First-principles data

compound	space group	system	experiment	functional	remark	result
ζ-FeZn<sub>13</sub>	-	(001) in-plane biaxial strain of -0.8%	-	GGA-PBEsol	-	longest distance from Zn to its first shell of neighbours 3.118 Å; strain normal to the (001) plane 0.656 %
trigonal Al<sub>3</sub>As<sub>5</sub>In<sub>3</sub>P	P3m1, No. 156	(0001) in-plane biaxial strain of +1.5%	-	LDA	-	theoretical band gap 0.47 eV
tetragonal BaBi<sub>2</sub>Mn<sub>2</sub>	I4/mmm, No. 139	(100) in-plane biaxial strain of +3.6%	unstrained BaBi2Mn2 (ThCr2Si2-type, I4/mmm): ordered moment 3.83 μB (single crystal, for Mn, 4 K, single-crystal neutron diffraction)	GGA-PBE	-	largest spin moment on one atom 3.809 μB
trigonal ordered WSe<sub>1.25</sub>Te<sub>0.75</sub>	P3m1, No. 156	-	-	LDA	doubtful: it includes the strain energy of another functional's geometry	energy of formation -0.36 eV/atom
BaAl4Si3	P4/mmm	-	-	LDA	doubtful: it includes the strain energy of another functional's geometry	energy of formation -0.14 eV/atom
PbTiO3	P4mm	-	-	GW (G0W0 from PBEsol)	-	theoretical smallest direct gap 3.959 eV
RbLiTa2O6	R32	-	-	GGA-PBEsol	-	volume 12.4 Å³/atom
PbFCl-type zirconium oxysulfide	-	-1% uniaxial deformation along [110]	-	GGA-PBE	-	theoretical smallest direct gap 0.759 eV